Computed values

r²SCAN+rVV10 predicts that CsCl5 in I4/mmm has a theoretical density of 2.66 g cm⁻³, an energy relative to competing phases of 11 meV/atom and an E_coh of 2.17 eV/atom.
DFT-HSE06 predicts that YPaO4 in P4/mmm has a calculated lowest direct bandgap of 4.34 eV.
r²SCAN+U predicts that La3PrFe4O12 in Pm has a ΔEf of -2.83 eV/atom.
r²SCAN+rVV10 predicts that MnCrSi2N4 in P21 has a cell volume per atom of 10.5 Å3/atom.
DFT-r2SCAN predicts that TiCdB in P63/mmc has a cell volume per atom of 14.1 Å3/atom.
r²SCAN+U with independent particles and HSE06's gap gives Ni2P2O7 in P-31m (gap: HSE06, wavelength: 589, thickness: 500) an ε∞ (IPA) of 2.81.
DFT-r2SCAN gives Cu2IrO3 in C2/m a calculated E_gap of 0.00 eV.
DFT-r2SCAN gives LuOF in P4/nmm a ΔEf of -4.04 eV/atom.
r²SCAN+U+V (U and V by linear response) predicts that AgFeCl3 in Cc (element: Fe) has a r2SCAN+U+V band gap of 3.68 eV.
DFT-HSE06 predicts that KEr2CuSe4 in Cmcm (remark: 4f levels left out) has a calculated E_gap of 1.76 eV.
r²SCAN+U predicts that KMn2O4 in C2/c has a maximum local moment m_max of 3.28 Bohr magnetons, a saturation magnetic polarisation Js of 0.00 T and a lowest energy among non-FM spin configurations, referenced to FM of -10 meV per magnetic atom.
DFT-r2SCAN gives PdIn in Pm-3m a cell volume per atom of 17.4 Å3/atom.
DFT-r2SCAN gives MnTi2N2 in P4/nmm a maximum local moment m_max of 2.65 Bohr magnetons, a saturation magnetic polarisation Js of 0.00 T, an absolute value of the spin polarization at EF of 0.0 % and a lowest energy among non-FM spin configurations, referenced to FM of -127 meV per magnetic atom.
DFT-HSE06 gives BiOBr in Pnma a calculated E_gap of 3.62 eV. In the lab, BiOBr (P4/nmm) shows a band gap of 2.83 eV (powder, diffuse reflectance).
r²SCAN+U predicts that FeTiF6 in P-1 has a theoretical density of 3.36 g cm⁻³ and an energy relative to competing phases of -51 meV/atom.
r²SCAN+U predicts that CuNi(SeO3)2 in P21/c has a magnetic moment of 0.10 μB per atom.
DFT-r2SCAN predicts that MgTi2Ag2 in I4/mmm has a K0 of 96 GPa.
DFT-r2SCAN predicts that PON in Cc has a cell volume per atom of 12.6 Å3/atom.
DFT-HSE06 predicts that CsOsCl6 in R-3 has a maximum local moment m_max of 1.73 Bohr magnetons, a saturation magnetic polarisation Js of 0.00 T and a lowest energy among non-FM spin configurations, referenced to FM of -8 meV per magnetic atom.
DFT-HSE06 predicts that KLuTe2 in P-3m1 has a ΔEf of -1.53 eV/atom.
r²SCAN+U gives Cs2KMnF6 in I4/mmm (remark: the magnetic order is undecided) a magnetic moment of 0.40 μB per atom.
DFT-PBE predicts that WS2 in P31m has a ΔEf of -0.72 eV/atom. Experiment gives WS2 (P63/mmc) a formation enthalpy of -0.8962 eV/atom (thermochemical tables).
r²SCAN+rVV10 gives Cs2SiAs2 in Ibam a cell volume per atom of 35.0 Å3/atom. Experiment gives it a volume of 35.06 Å³/atom (diffraction).
r²SCAN+rVV10 predicts that GdHCl in R-3m has a magnetic moment of 0.00 μB per atom.